First-principles data

Q: What does HSE03 give for a (001)-oriented surface of magnesium monoxide (MgO) (Fm3̄m) (8.4 Å thick film)?
A: The computed energy band gap is 4.69 eV.
In the lab, bulk MgO (magnesia, Fm-3m) shows a band gap of 7.8 eV.

Q: What does HSE06 give for a (110)-oriented surface of BiI₄Li (Imma) (9.4 Å thick film) (remark: doubtful: differences from other cells or methods may come from unequal k-meshes, smearings or other settings)?
A: The computed energy band gap is 2.68 eV.

Task: estimate the LDA result for the (11-20) surface of PtTe2 (P-3m1) (6.1 Å film).
Answer: computed energy band gap 0.00 eV
Experiment gives PtTe2 (layered 1T, P-3m1) a band gap of 0.5 eV (monolayer, scanning tunneling spectroscopy).

Task: estimate the LDA result for the (110) surface of VFeCoAl (F-43m) (4.0 Å film).
Answer: computed energy band gap 0.00 eV

Q: What does PBEsol0 give for AlCoLi₂O₄ (C2/m)?
A: The computed energy band gap is 5.19 eV.

Task: estimate the PBEsol result for Al₂AsInP₂ (Imm2).
Answer: computed energy band gap 1.15 eV

Q: What does PBE give for As₂Ca₃Hg₃P (P6̄)?
A: The computed energy band gap is 0.00 eV.

Q: What does PBE+D3(BJ) give for the (11-20) surface of GaAlNP (R3m) (5.3 Å film)?
A: The computed energy band gap is 0.65 eV.

Q: What does r2SCAN give for a (112̄0)-oriented surface of ordered Cd₀.₂Zn₀.₈S (R3m) (5.8 Å thick film)?
A: The computed energy band gap is 2.73 eV.
When Cd0.2Zn0.8S (alloy, F-43m) is measured, the band gap is 3.25 eV (film, 190 nm, optical absorption).

Q: What does LDA give for Sb8SeSTe10 (P-1)?
A: The computed energy band gap is 0.00 eV.

Task: estimate the LDA result for the (11-20) surface of wurtzite AlN (P63mc) (7.8 Å film).
Answer: computed energy band gap 2.68 eV
Measurements on bulk AlN (2H, P63mc) find a band gap of 6.2 eV (300 K).

Q: What does r2SCAN give for AuBiCuSn (P3m1)?
A: The computed energy band gap is 0.00 eV.